Within HSE06, InAsSe (space group Pnma) is found to have a calculated smallest valence-to-conduction band separation at the same k-point of 1.21 eV.
NbTaHg2H2S4 (space group P3m1) was studied in HSE06, where its calculated smallest valence-to-conduction band separation at the same k-point equals 0.95 eV.
Within HSE06, Ba2PbTiO6 (space group P4mm) is found to have a calculated smallest valence-to-conduction band separation at the same k-point of 2.91 eV.
AgAsS2 (space group R-3) was studied in HSE06, where its calculated smallest valence-to-conduction band separation at the same k-point equals 2.33 eV. As measured, AgAsS2 (phase not stated) has a smallest direct gap of 2.14 eV (293 K, photoconductivity spectral maximum).
Within HSE06, ZnHgCs4P2 (space group R-3m) is found to have a calculated smallest valence-to-conduction band separation at the same k-point of 1.96 eV, a calculated SOC-corrected band gap of 1.60 eV, a D_calc of 4.51 g/cm3 and an energy relative to competing phases of 52 meV atom⁻¹.
Within HSE06, zinc thioindate (ZnIn2S4) (space group I-4) is found to have a calculated smallest valence-to-conduction band separation at the same k-point of 2.67 eV, a D_calc of 4.09 g/cm3 and an energy relative to competing phases of -3 meV atom⁻¹. When ZnIn2S4 (hexagonal, P63mc) is measured, the band gap is 2.5 eV (powder, 300 K, UV-Vis diffuse reflectance). When ZnIn2S4 (layered hexagonal) is measured, the density is 4.38 g/cm³.
Within HSE06, HfRaTe3 (space group Pnma) is found to have a calculated smallest valence-to-conduction band separation at the same k-point of 0.85 eV.
Within HSE06, La3GaO6 (space group Cmc21) is found to have a calculated smallest valence-to-conduction band separation at the same k-point of 5.62 eV and a calculated SOC-corrected band gap of 5.47 eV.
Within HSE06, Pd3P2Se6S2 (space group P-3m1) is found to have a calculated smallest valence-to-conduction band separation at the same k-point of 2.19 eV.
Al3CdAs3Se (space group R3m) was studied in r²SCAN, where its calculated smallest valence-to-conduction band separation at the same k-point equals 1.37 eV.
Within HSE06, SnCaN2 (space group Fd-3m) is found to have a calculated smallest valence-to-conduction band separation at the same k-point of 2.89 eV. Experiment gives SnCaN2 (R-3m) a band gap of 2.3 eV (UV-vis diffuse reflectance).
Cd5Hg3As4Br4 (space group P2/m) was studied in HSE06, where its calculated smallest valence-to-conduction band separation at the same k-point equals 1.72 eV.